With HSE06 hybrid DFT, we obtain for Pb2LuNbO6 [R3] a cell volume per atom of 14 A^3/atom.
Calculations on GdThTe6 [Amm2] with r²SCAN+rVV10 yield a cell volume per atom of 31 A^3/atom.
Calculations on RbRuBrF5 [P-1] with r²SCAN+rVV10 yield a cell volume per atom of 18 A^3/atom.
Calculations on Cs2ThCl6 [P-3m1] with r²SCAN+rVV10 yield a cell volume per atom of 33 A^3/atom. As measured, it has a volume of 33.68 Å³/atom (diffraction).
Calculations on TmRu2Sb [Fm-3m] with r2SCAN meta-GGA yield a cell volume per atom of 17 A^3/atom.
With r2SCAN meta-GGA, we obtain for Pb3(PO4)2 (lead phosphate) [C2/c] a cell volume per atom of 15 A^3/atom. Experiment gives Pb3(PO4)2 (C2/c) a volume of 15.05 Å³/atom (diffraction).
Calculations on inverse Heusler Mn2RuGa with r2SCAN meta-GGA yield a cell volume per atom of 14 A^3/atom.
With r2SCAN meta-GGA, we obtain for CaEuNH [R-3m] a cell volume per atom of 17 A^3/atom.
Calculations on Sr2LuSbO6 [C2/m] with r2SCAN meta-GGA yield a cell volume per atom of 14 A^3/atom.
With r2SCAN meta-GGA, we obtain for Li3NiGa2 [P3m1] a cell volume per atom of 13 A^3/atom.
With r2SCAN meta-GGA, we obtain for AgGaSiTe4 [Pc] a cell volume per atom of 32 A^3/atom.
With r²SCAN+rVV10, we obtain for TlHf2Te6 [Amm2] a cell volume per atom of 31 A^3/atom.
With r²SCAN+U, we obtain for NaTiVF6 [P1] a cell volume per atom of 14 A^3/atom.
Calculations on Cs2C7N10 [P1] with r²SCAN+rVV10 yield a cell volume per atom of 15 A^3/atom.
With r2SCAN meta-GGA, we obtain for CuPaO3 [C2/m] a cell volume per atom of 17 A^3/atom.
With r2SCAN meta-GGA, we obtain for Pd3AuCd4 [P4/mmm] a cell volume per atom of 17 A^3/atom.